hcp Li [P63/mmc], +3.6% biaxial strain in the (11-20) plane by SevenNet-l3i5 (machine-learned potential) -> cell volume per atom 20.8 Å³ per atom; vs lab value: unstrained Li (P63/mmc): volume = 21.34 Å³/atom (78 K, diffraction)
Na4SeSO8 [F222, #22] by HSE06+D3(BJ) -> calculated smallest valence-to-conduction band gap at the same k-point 5.954 eV
TlGaSeTe [P$\bar{6}$m2, #187] by PET-OMat-S+D3(BJ) (machine-learned potential) -> cell volume per atom 30.3 Å³ per atom
CoTiO$_2$Br$_2$, 2D sheet, +2% uniaxial strain in its plane, at right angles to a shortest lattice vector by PBEsol -> magnetization M 0.49 μ_B/atom
CaFe2P2 [I4/mmm], on the lattice of BaFe2P2 by PBEsol -> ρ × λ parallel to the c axis 31.61 10⁻¹⁶ Ω m²
BiSbTe3, sheet by optB86b-vdW -> conduction band minimum below the vacuum level 4.49 eV
Mg$_4$H$_7$F [Amm2, #38], -1.5% uniaxial strain along [010], other dimensions held by HSE06@PBE -> calculated E$_{gap}$ 5.09 eV
PbBi [R$\bar{3}$m, #166] by PBE -> cell volume per atom 32.2 Å³ per atom
β-tin(II) selenide [Cmcm, #63], -2% biaxial strain in the (010) plane by LDA (remark: without LO-TO splitting) -> ω$_{max}$(Γ) 158 cm⁻¹
B19 TiPt [Pmma, #51] by LDA -> electronic density of states near the Fermi level (within about 0.2 eV) 1.011 states/eV per atom, average Fermi velocity 3.374 10⁵ m/s
Ni2SSe [P-6m2], at 3 GPa by PET-MAD-S 1.6 (machine-learned potential) (remark: without LO-TO splitting) -> ω$_{max}$(Γ) 257 cm⁻¹
Mn2OS [R-3m], no spin by LDA -> cell volume per atom 9.2 Å³ per atom
hafnium(IV) sulfide, 2D sheet, +3% uniaxial strain in its plane, at right angles to a shortest lattice vector, other dimensions held by MACE-MPA-0 (machine-learned potential) (remark: without LO-TO splitting) -> ω$_{max}$(Γ) 315 cm⁻¹
ErSbO4 [I-4m2] by PET-OMat-S (machine-learned potential) -> lowest zone-centre optic mode frequency (negative when imaginary) 130.1 cm⁻¹
Mo3ReS8 [P-6m2], +3% biaxial strain in the (0001) plane by PBE -> largest single-site spin moment (m$_{max}$) 0.470 Bohr magnetons
tetragonal perovskite SnTiO$_3$ by PBEsol+U -> harmonic average of the effective mass of holes over crystal directions 0.463 m0
Ba$_2$TiZrO$_6$ [Fm$\bar{3}$m, #225] by PBEsol -> volumetric mass density 6.217 g/cm³, average nearest-neighbor distance 2.176 Å, lattice parameter a 8.166 Å, ⟨d⟩ from the Zr site to its 6 NNs 2.100 Å
VTaC$_2$ [R$\bar{3}$m, #166], +2% biaxial strain in the (10-10) plane by PBE -> electronic density of states near the Fermi level (within about 0.2 eV) 0.440 states/eV per atom, average Fermi velocity 4.550 10⁵ m/s, energy relative to the unstrained structure 14.95 meV atom⁻¹, direction-averaged in-plane stress σ$_{ip}$ (positive for tension) 12.00 GPa
NaLi$_2$H$_3$ [P$\bar{3}$m1, #164], +2% uniaxial strain along [11-20], other dimensions held by PBE -> energy relative to the unstrained structure 0.848 meV atom⁻¹, uniaxial stress (tension positive) 1.320 GPa
HfVAlC [P3m1], P3m1 order with 50% unlike pairs by vdW-DF-cx (remark: doubtful: it includes the strain energy of another functional's geometry) -> formation enthalpy -0.58 eV atom⁻¹
BiSbS$_3$ [C2/m, #12], on the lattice of BiSbSe3 by PBE+D3(BJ) -> average nearest-neighbor distance 2.561 Å, mean first-shell distance at the S site 2.796 Å
wurtzite GaN [P63mc], +2% biaxial strain in the (0001) plane by r2SCAN -> harmonic average of the effective mass of holes over crystal directions 0.391 m0, energy relative to the unstrained structure 12.23 meV atom⁻¹, direction-averaged in-plane stress σ$_{ip}$ (positive for tension) 8.335 GPa; vs lab value: unstrained GaN (wurtzite, P63mc): hole mass = 0.8 m_e
Pt3PdGeSi3 [Pm], +3% biaxial strain in the (010) plane by PBE -> distance from Ge to its farthest first-shell neighbor 2.951 Å, strain along the (010) plane normal -3.749 %
TaNb$_3$As$_2$P$_2$ [Pmm2, #25] by LDA -> cell volume per atom 16.1 Å³ per atom